In2BiF (space group P4/nmm), -1.6% biaxial strain in the (001) plane
functional: LDA
DOS near EF (about ±0.2 eV): 0.255 states/eV per atom
strain energy: 3.047 meV per atom
mean in-plane stress (negative in compression): -1.304 GPa

Nb2TaCN2 (space group #187)
functional: TPSS
DOS near EF (about ±0.2 eV): 0.411 states/eV per atom

SnMnNa2Te4 (space group #8), +3.6% shear, axes [010] and [100]
functional: PBE
DOS near EF (about ±0.2 eV): 0.440 states/eV per atom
spin polarisation in the vicinity of the Fermi level: 33.40 %
largest on-site spin moment: 3.617 Bohr magnetons
strain energy: 1.050 meV per atom
shearing stress: 0.308 GPa

α-tungsten diphosphide
functional: TPSS
DOS near EF (about ±0.2 eV): 0.296 states/eV per atom

TaTi2KO6 (space group #99)
functional: RPBE
remark: not the ground state
DOS near EF (about ±0.2 eV): 0.239 states/eV per atom
spin polarisation in the vicinity of the Fermi level: 64.65 %
largest on-site spin moment: 1.048 Bohr magnetons

CoVTaSc (space group #99), lattice parameters set to ScTaMnCo values
functional: PBE
DOS near EF (about ±0.2 eV): 1.186 states/eV per atom
Fermi-surface average of vF: 2.266 10⁵ m/s
spin polarisation in the vicinity of the Fermi level: -13.19 %
largest on-site spin moment: 0.901 Bohr magnetons

lanthanum titanium trioxide (space group #221), lattice parameters set to LaCoO3 values
functional: PW91
DOS near EF (about ±0.2 eV): 0.367 states/eV per atom

Si5CGe4 (space group R3m), +3% uniaxial strain along [1-100]
functional: rev-vdW-DF2
DOS near EF (about ±0.2 eV): 0.049 states/eV per atom

VZrC2 (space group #166)
functional: SCAN
DOS near EF (about ±0.2 eV): 0.432 states/eV per atom
Fermi-surface average of vF: 4.176 10⁵ m/s

Be5Sc (space group P6/mmm)
functional: RPBE
DOS near EF (about ±0.2 eV): 0.275 states/eV per atom

SnCuAg2 (space group #31), P = 12 GPa
functional: PBE
DOS near EF (about ±0.2 eV): 0.238 states/eV per atom

NiPdPtFe (space group #47), -3.6% biaxial strain parallel to (001)
functional: LDA (VWN)
DOS near EF (about ±0.2 eV): 0.933 states/eV per atom
Fermi-surface average of vF: 2.848 10⁵ m/s
spin polarisation in the vicinity of the Fermi level: -56.54 %
largest on-site spin moment: 3.072 Bohr magnetons

Au3AgSe2 (space group #166)
functional: PBE
DOS near EF (about ±0.2 eV): 0.479 states/eV per atom

NiCo2Fe3 (space group #65)
functional: PBEsol
DOS near EF (about ±0.2 eV): 1.055 states/eV per atom
spin polarisation in the vicinity of the Fermi level: -72.75 %
largest on-site spin moment: 2.740 Bohr magnetons

AuCoNbY (space group #38)
functional: WC
DOS near EF (about ±0.2 eV): 0.530 states/eV per atom
Fermi-surface average of vF: 3.446 10⁵ m/s

Ni3Cu3Al2 (space group R-3m), on the lattice of Ni3Cu3Sn2
functional: LDA (VWN)
DOS near EF (about ±0.2 eV): 0.562 states/eV per atom

NbMoCN (space group P3m1), +1.5% uniaxial strain along [0001], other dimensions held
functional: PBE
DOS near EF (about ±0.2 eV): 0.365 states/eV per atom
Fermi-surface average of vF: 3.175 10⁵ m/s

CrMo2WN4 (space group #164)
functional: LAK
DOS near EF (about ±0.2 eV): 0.461 states/eV per atom

bcc nickel
functional: revPBE
DOS near EF (about ±0.2 eV): 1.706 states/eV per atom
Fermi-surface average of vF: 2.596 10⁵ m/s
spin polarisation in the vicinity of the Fermi level: -70.03 %
largest on-site spin moment: 0.606 Bohr magnetons
expt.: Ni (Fm-3m): ordered moment = 0.6 μB (for Ni, reduced to saturation at 0 K)

PdNi3Sn2Si2 (space group Pm), -1% biaxial strain in the (001) plane
functional: PBEsol
DOS near EF (about ±0.2 eV): 0.453 states/eV per atom
strain energy: 1.553 meV per atom
mean in-plane stress (negative in compression): -1.591 GPa

Cu2I3 (space group #167), P = 8 GPa
functional: PBE
DOS near EF (about ±0.2 eV): 0.915 states/eV per atom

Fe3Pt2Pd3 (space group P-4m2)
functional: LDA
DOS near EF (about ±0.2 eV): 1.004 states/eV per atom
spin polarisation in the vicinity of the Fermi level: -53.53 %
largest on-site spin moment: 2.992 Bohr magnetons

fluorite-type titanium hydride, -2.4% uniaxial strain parallel to [111]
functional: LDA
DOS near EF (about ±0.2 eV): 0.508 states/eV per atom
Fermi-surface average of vF: 2.075 10⁵ m/s
strain energy: -1.009 meV per atom
stress along the uniaxial loading direction (positive for tension): 0.457 GPa

simple cubic tin
functional: LDA
DOS near EF (about ±0.2 eV): 0.605 states/eV per atom

MoP (space group P-6m2), +1.2% biaxial strain in the (0001) plane
functional: PBE
DOS near EF (about ±0.2 eV): 0.439 states/eV per atom
Fermi-surface average of vF: 5.657 10⁵ m/s
strain energy: 4.649 meV per atom
mean in-plane stress (negative in compression): 4.306 GPa

Ni2Pt2SiGe3 (space group #6)
functional: r²SCAN
DOS near EF (about ±0.2 eV): 0.353 states/eV per atom

silver ferrite (space group #166), +3% uniaxial strain parallel to [1-100]
functional: PBE
DOS near EF (about ±0.2 eV): 0.769 states/eV per atom
Fermi-surface average of vF: 1.221 10⁵ m/s
spin polarisation in the vicinity of the Fermi level: -92.20 %
largest on-site spin moment: 0.937 Bohr magnetons

WAsBr (space group #187)
functional: PBE+D3(BJ)
DOS near EF (about ±0.2 eV): 0.746 states/eV per atom

fluorite-type platinum dialuminide
functional: PBE
DOS near EF (about ±0.2 eV): 0.400 states/eV per atom
Fermi-surface average of vF: 9.823 10⁵ m/s

Cr3Fe3Sn2 (space group P-6m2), -1% uniaxial strain along [0001]
functional: vdW-DF-cx
DOS near EF (about ±0.2 eV): 0.734 states/eV per atom
spin polarisation in the vicinity of the Fermi level: 17.45 %
largest on-site spin moment: 2.137 Bohr magnetons

Ag2Mo5 (space group #69), (001) biaxial strain, ε∥ = -2.25%, ε⊥ = 0
functional: PBEsol
DOS near EF (about ±0.2 eV): 0.653 states/eV per atom
strain energy: 30.43 meV per atom
mean in-plane stress (negative in compression): -14.32 GPa

Cu2HfVO4 (space group P4/mmm)
functional: PBE
DOS near EF (about ±0.2 eV): 0.334 states/eV per atom
spin polarisation in the vicinity of the Fermi level: 29.06 %
largest on-site spin moment: 1.834 Bohr magnetons